Computed values

Q: What does PET-OMat-S (machine-learned potential) give for AuCdGa4 (Pmn21)?
A: The volume is 20.4 Å³/atom.

Task: estimate the DFT (LDA) result for CdSnS2 (P4mm) (at 1 GPa).
Answer: volume 21.4 Å³/atom

Task: estimate the DFT-PBE result for InAlPSb (R3m) (+2% uniaxial strain along [11-20]).
Answer: volume 28.5 Å³/atom

Task: estimate the DFT (LDA) result for ruthenium metal (Ru) (-3.6% biaxial strain in the (11-20) plane).
Answer: volume 12.5 Å³/atom
Experimentally, unstrained Ru (P63/mmc) has a volume of 13.57 Å³/atom (diffraction).

Q: What does PET-MAD-S 1.6+D3(BJ) (machine-learned potential) give for Mo2S3Se (Pmn21)?
A: The volume is 18.5 Å³/atom.

Q: What does MACE-MPA-0 (machine-learned potential) give for Mn2FeCo (Pmm2)?
A: The volume is 10.6 Å³/atom.

Q: What does DFT (LDA) give for CoNiSn4 (R-3m)?
A: The volume is 18.9 Å³/atom.

Task: estimate the DFT-PBE result for Re2Fe21C6 (Fm-3m).
Answer: volume 9.8 Å³/atom

Task: estimate the MACE-MPA-0 (machine-learned potential) result for ordered Cd0.25Hg0.25Zn0.5Se (P3m1) (-1% biaxial strain in the (11-20) plane).
Answer: volume 26.8 Å³/atom

Task: estimate the DFT (LDA) result for TaNbC2 (Imma).
Answer: volume 10.8 Å³/atom

Q: What does DFT-PBEsol give for CaBAs (C2/m) (-1.2% biaxial strain in the (001) plane)?
A: The volume is 20.3 Å³/atom.

Task: estimate the DFT-PBEsol result for NiY2O4 (I4/mmm) (remark: doubtful).
Answer: volume 11.5 Å³/atom